NbVHf2N4 in P3m1; MACE-MPA-0 (machine-learned potential); c44 123.1 GPa; νH 0.267; polycrystalline longitudinal sound velocity 6.464 km s⁻¹; aggregate shear-wave velocity VS 3.647 km s⁻¹; Debye temperature (elastic) 547.1 K
Ba2ZrSnO6 in P4/mmm; DFT (PBEsol); modulus of rigidity (Hill average) 96.78 GPa; polycrystalline Young's modulus (Hill) 241.1 GPa; c11 302.5 GPa; c12 82.68 GPa; c13 85.39 GPa
Ge3C in R-3m, +2.4% biaxial strain in the (0001) plane; GFN1-xTB (tight binding); volume 19.2 A^3/atom
GaOsSr2 in R3m; hybrid DFT (HSE06); density of states within about 0.2 eV of the Fermi energy 0.605 states/eV per atom
PbZnSe2 in Cm, on the lattice of CdZnSe2; DFT (r2SCAN); frequency of the lowest Γ-point optical mode (negative values denote imaginary frequencies) 39.83 1/cm
ZnTiSc2N in P4/mmm; DFT (LDA); volume 14.9 A^3/atom
Na2RbAs in Fm-3m; SevenNet-l3i5 (machine-learned potential); ΔEf -0.33 eV per atom
GaAgMg2Te4 in I-42m, +4.5% uniaxial strain along [001]; AM05; energy relative to the unstrained structure 5.844 meV/atom; longitudinal stress in uniaxial tension (+) or compression (−) 1.216 GPa
YGe3 in Cmcm, +2.4% biaxial strain in the (010) plane; DFT (r2SCAN) (remark: without LO-TO splitting); ω_max(Γ) 256 1/cm
Bi2Te5 in Fdd2; hybrid DFT (HSE06); theoretical bandgap 0.65 eV
Ga2Zn2LaBa in P-3m1; DFT (PBEsol); volume 24.7 A^3/atom
In7P3As3Sb in R3m; DFT (PBEsol); bulk modulus B 57 GPa
ordered Ga0.25Al0.75N in P3m1, -0.75% uniaxial strain along [0001]; DSH; theoretical lowest direct bandgap 5.457 eV [measured: Ga0.25Al0.75N (alloy, wurtzite, P63mc): band gap 5.25 eV (film, 300 K, deep-UV photoluminescence)]
Sc2Y4ZnMgN2 in I4/mmm; HSE12s; density of states within about 0.4 eV of the Fermi energy 0.476 states/eV per atom; modulus of rigidity (Hill average) 63.30 GPa; polycrystalline Young's modulus (Hill) 153.2 GPa; highest phonon frequency at q = 0 for the cell used in the calculation 525.3 1/cm; νH 0.211; polycrystalline longitudinal sound velocity 6.204 km s⁻¹
GaBNAs in P-6m2, +0.5% biaxial strain in the (0001) plane; evGW@r2SCAN; theoretical bandgap 0.38 eV
Ag2Sb2SeS5 in Cm; DFT (PBEsol) (remark: doubtful: the cell and its end members may not have kept one structure); alloy formation enthalpy from the Cmcm parent compounds AgSbSe3 and AgSbS3 0.535 meV/atom
Al3ScInSb5 in Imm2; PET-OMat-S (machine-learned potential); volume 32.6 A^3/atom
GaO in Immm; hybrid DFT (HSE06); theoretical lowest direct bandgap 3.019 eV
ZnTeO4 in P2/c, on the lattice of ZnWO4; DFT (PBEsol) (remark: without LO-TO splitting); ω_max(Γ) 755 1/cm
TaV5W2 in I4/mmm; DFT (r2SCAN); density of states within about 0.2 eV of the Fermi energy 1.308 states/eV per atom
D022 Al3V, -0.5% biaxial strain in the (110) plane; DFT (PBEsol); frequency of the lowest Γ-point optical mode (negative values denote imaginary frequencies) 224.6 1/cm
Sn2Ru in I4/mcm; r2SCAN+D3(BJ); volume 19.3 A^3/atom [measured: volume 19.37 Å³/atom (diffraction)]
TiRuNiAl in P4mm; DFT (LDA); theoretical bandgap 0.00 eV
In2SiGeO6 in P31m; hybrid DFT (HSE06); theoretical bandgap 3.13 eV